Q: What does r²SCAN give for K$_4$AmO$_4$ (space group C2/m)?
A: The minimum Am–O interatomic distance is 2.18 angstrom and the minimum K–O interatomic distance is 2.56 angstrom.

Task: estimate the r²SCAN result for Y₂MnC₂ (space group #62).
Answer: magnetic moment 0.00 μ_B/atom

Q: What does r²SCAN give for MgHfB$_4$ (space group Immm)?
A: The absorptive part of the interband relative permittivity at 0.5 eV is 4.4, the absorptive part of the interband relative permittivity at 0.75 eV is 7.9, the absorptive part of the interband relative permittivity at 1 eV is 12, the absorptive part of the interband relative permittivity at 1.25 eV is 14, the absorptive part of the interband relative permittivity at 1.5 eV is 17 and the absorptive part of the interband relative permittivity at 2 eV is 14.

Task: estimate the r2SCAN+U result for SrVF$_5$ (space group C2/c).
Answer: V/N 16.1 Å3/atom
Experiment gives SrVF5 (P21/c) a volume of 13.46 Å³/atom (diffraction).

Task: estimate the r²SCAN result for ScZn$_2$In (space group Cmcm).
Answer: real dielectric function ε$_1$(633 nm) -2.7 and dielectric loss factor ε″ at 633 nm wavelength 22

Task: estimate the r²SCAN result for SrRh2GeSi (space group P4/nmm).
Answer: main component V$_{zz}$ of the EFG tensor at Sr 2.39 ×10²¹ V/m², η$_Q$(Sr) 0.00, Sr NQCC (absolute value) 17.6 MHz, max. NQR freq. (Sr) 2.94 MHz, main component V$_{zz}$ of the EFG tensor at Ge -7.94 ×10²¹ V/m² and η$_Q$(Ge) 0.00

Q: What does r²SCAN give for TiMnRhGa (space group I$\bar{4}$m2)?
A: The Ga NQCC (absolute value) is 6.23 MHz and the max. NQR freq. (Ga) is 3.12 MHz.

Task: estimate the r2SCAN+rVV10 result for KCu$_2$NbSe$_4$ (space group Ama2).
Answer: main component V$_{zz}$ of the EFG tensor at K -0.57 ×10²¹ V/m², η$_Q$(K) 0.15, K NQCC (absolute value) 0.827 MHz, max. NQR freq. (K) 0.415 MHz, main component V$_{zz}$ of the EFG tensor at Nb -2.76 ×10²¹ V/m² and η$_Q$(Nb) 0.18

Q: What does r²SCAN give for Y$_5$Zn$_2$Bi (space group I4/mcm)?
A: The DOS at the Fermi level is 0.63 per eV per atom.

Task: estimate the r2SCAN+U result for Li$_2$Mn$_3$GeO$_8$ (space group C2/m).
Answer: magnetic moment 0.21 μ_B/atom

Task: estimate the r²SCAN result for ZrRhIrAl (space group F$\bar{4}$3m).
Answer: mean net atomic charge of Zr from Bader analysis 1.77 e, mean net atomic charge of Rh from Bader analysis -1.27 e, mean net atomic charge of Ir from Bader analysis -2.25 e and mean net atomic charge of Al from Bader analysis 1.76 e

Q: What does r²SCAN give for Sc$_8$GeSe$_4$S$_3$ (space group R$\bar{3}$m)?
A: The ρλ along the worst axis is 28.8 ×10⁻¹⁶ Ω m².